Simulation summary

Task: estimate the GGA-PBEsol result for InNbO₂Te₂ (P2₁, No. 4).
Answer: volume 20.6 Å³ per atom

Q: What does MACE-MPA-0 (machine-learned potential) give for Sr2HfTiO6 (Pmm2) (+1.5% uniaxial strain along [100])?
A: The volume is 13.5 Å³ per atom.

Q: What does GGA-PBEsol give for half-Heusler ErNiSb (F4̄3m, No. 216)?
A: The volume is 20.4 Å³ per atom.
In experiments on ErNiSb (F-43m), the volume is 20.55 Å³/atom (diffraction).

Q: What does PET-MAD-S 1.6 (machine-learned potential) give for SrIn₂HfO₆ (R32, No. 155) (at 12 GPa)?
A: The volume is 12.3 Å³ per atom.

Task: estimate the CHGNet 0.3.0 (machine-learned potential) result for GaAlAs₂ (P3m1, No. 156) (biaxial ε∥ = +3.6%, (0001) plane).
Answer: volume 24.3 Å³ per atom

Q: What does PBE+D3(BJ) give for W₂MoTaSe₈ (P3m1, No. 156) (at 4 GPa)?
A: The volume is 18.9 Å³ per atom.

Q: What does PET-OMAD-S (machine-learned potential) give for beta-Ge₃N₄ (biaxial ε∥ = +0.5%, (0001) plane)?
A: The volume is 12.5 Å³ per atom.

Q: What does SevenNet-0 (machine-learned potential) give for AgCuAl2 (P-6m2) (+2% biaxial strain in the (10-10) plane)?
A: The volume is 15.7 Å³ per atom.